First-principles data

When cubic Mg7In in No. 225 is calculated with HSE06, the density of states within about 0.2 eV of the Fermi level is 0.369 states/eV per atom. We ran HSE06 on monoclinic HfPd in No. 11 and found that its formation energy is -0.79 eV/atom. Experiment gives HfPd (Cmcm) a formation enthalpy of -134.8 kJ/mol (high-temperature mixing calorimetry at 1400 K).